hexagonal close-packed Ta / DFT-PBE / average volume per atom: 19 Å³ per atom [experimental value: Ta (P-421m): volume = 18.41 Å³/atom (diffraction)]